Computed values

crystal, space group, system, method, remark, calculated energy band gap [eV], expt.
Co₂RuMgC, "P4/mmm, #123", +1.5% (001) biaxial strain, DFT (LDA), -, 0.0, -
Zr₅VC₆, "C2/m, #12", using the HfZr₅C₆ cell parameters, DFT-HSE06, -, 0.0, -
1T-NbSe₂, -, uniaxial strain ∥ [1-100]: +1.2%, HSE06+D3(BJ), -, 0.0, "unstrained NbSe2 (P63/mmc): band gap = 0 eV (a metal, no gap)"
Cu₇TlO₄, "C2/m, #12", -, rSCAN, -, 0.8, -
MoTa₂O₈, "Cmm2, #35", sheared by +4.5% between the [010] and [001] axes, SCAN, "doubtful: the cells may differ in a second way, such as a distortion that only some of them made, so their differences needn't come from the stated change", 1.5, -
AlIn₂F₆, "C2/m, #12", -, DFT-HSE06, -, 0.0, -
GeTeF6, R-3, at 15 GPa, mTASK, -, 3.3, -
TaFePt2, I4/mmm, spins up-up-down, DFT (LDA), -, 0.0, -
Li2PdBr6, R-3, -, HSE06+D3(BJ), -, 1.9, -
C₁₀H₈N₂S₂, "P2₁/c, #14", at 6 GPa, HSE06+D3, -, 3.1, -
Fe2Pd3Au, P4/mmm, spins ferromagnetic, OFR2, -, 0.0, -
SnMgCs₂Se₄, "I-42m, #121", -, B1WC, -, 2.9, -
In₃AlScYTe₆, "P1, #1", -, DFT-HSE06, -, 0.9, -
C10H12P2O4, P-1, at 0.5 GPa, rVV10, -, 3.4, -
half-Heusler PtTiGe, "F-43m, #216", sheared by +3.6% between the [001] and [110] axes, DFT-PBEsol, -, 0.7, -
Nb₃Bi₄LiO₁₄, "C2/c, #15", -, CAM-B3LYP, -, 6.9, band gap = 3.0 eV (UV-visible spectra)
CsAl5S8, C2/m, -, DFT-PBEsol, -, 2.0, -
Ag₂Mg₃P₂S, "P4/mmm, #123", at 16 GPa, DFT-r2SCAN, -, 0.0, -
Zr₂S₃Se, -, sheet, DFT-r2SCAN, -, 1.2, -
CsLiSn4Cl10, I422, -, rev-vdW-DF2, -, 2.9, -
C₁₄H₁₄N₄O₆, "P-1, #2", at 6 GPa, evGW@r2SCAN, -, 5.0, -
IrRu, I41/amd, -, DFT-r2SCAN, -, 0.0, -
Pb4Sn2S3Se3, Cm, -1% biaxial strain in the (100) plane, DFT-HSE06, -, 0.5, -
Ga₂Ru, "Fddd, #70", +1% (001) biaxial strain, B3PW91, -, 1.0, "unstrained Ga2Ru (Fddd): optical gap = 0.85 eV (300 K, direct)"
Fe₂Hf, "Fd-3m, #227", using the HfMo₂ cell parameters, PBEsol+SOC, -, 0.0, -
orthorhombic SiS₂, -, uniaxial strain ∥ [001]: +1%, HSE06+D3, -, 4.1, -
ZnPb₂F₆, "I4/mmm, #139", using the Ba₂ZnF₆ cell parameters, WC, -, 3.2, -
AuIrLaCa, "Amm2, #38", -, DFT (LDA), -, 0.0, -
Zr2Co3Ni, R-3m, -, DFT-HSE06, -, 0.0, -
VO₂, "Pnnm, #58", using the MnO₂ cell parameters, DFT-r2SCAN, doubtful, 0.0, unstrained VO2 (monoclinic): band gap = 0.7 eV (semiconducting phase below 68 C)
Rh₁₂NbHf₃, "Im-3m, #229", -, DFT-r2SCAN, -, 0.0, -
Y2Se3, Ia-3, -, DFT-HSE06, -, 2.7, -